Calculated properties

DFT (PBEsol) gives L12 Pd₃Sn an atomic volume of 15.7 Å^3/atom. In experiments on it, the volume is 15.71 Å³/atom (diffraction).

r2SCAN meta-GGA gives CuBS₂ in I-42d a bulk elastic modulus of 123 GPa.

MACE-MPA-0 (machine-learned potential) predicts that Ti₂VMoN₂ (titanium vanadium molybdenum nitride) in Imm2 has a lowest zone-centre optic mode frequency (negative when imaginary) of 133.4 cm⁻¹.

DFT (PBEsol) gives Ag₂ZnSiS₂Se₂ in C2 a formation energy from the elements of -0.40 eV atom⁻¹.

PET-OMAD-S (machine-learned potential) gives CaCdAl₄ intermetallic in F-43m an atomic volume of 20.0 Å^3/atom.

PBEsol+DMFT gives Mo₂IrRh intermetallic in P4/mmm a long-time d-shell moment in the paramagnet (maximum over sites) of 0.058 μ_B, a max. d-shell μ_inst of 1.762 μ_B and a mass enhancement factor of 1.101.

DFT (PBEsol) predicts that ordered Cd₀.₈Hg₀.₂Se in R3m (P = 2 GPa) has an atomic volume of 27.3 Å^3/atom.

r2SCAN meta-GGA predicts that Ag₂CoSnS₄ (silver cobalt tin sulfide) in I-42m has an atomic volume of 22.5 Å^3/atom.

r2SCAN meta-GGA predicts that KTaO₃ (potassium tantalum oxide) in Pm-3m has an average ε_∞ of 4.912, a polarization-averaged long-wavelength refractive index of 2.216 and a Δn (n_e − n_o) of 0.000. Experimentally, KTaO3 (Pm-3m) has an electronic permittivity of 4.3 (single crystal, infrared reflectivity) and a refractive index of 2.24 (cubic perovskite, single crystal, paraelectric phase).

RPA@r2SCAN gives ZnTa2O6 in C2/m a formation energy from the elements of -2.68 eV atom⁻¹.

rVV10 predicts that SnBi2Se2Te2 in R3m (+0.8% biaxial strain in the (0001) plane) has a lowest zone-centre optic mode frequency (negative when imaginary) of 30.02 cm⁻¹.

HSE06 hybrid DFT predicts that CoAl₅ intermetallic in I4/mcm has a calculated band gap of 0.00 eV.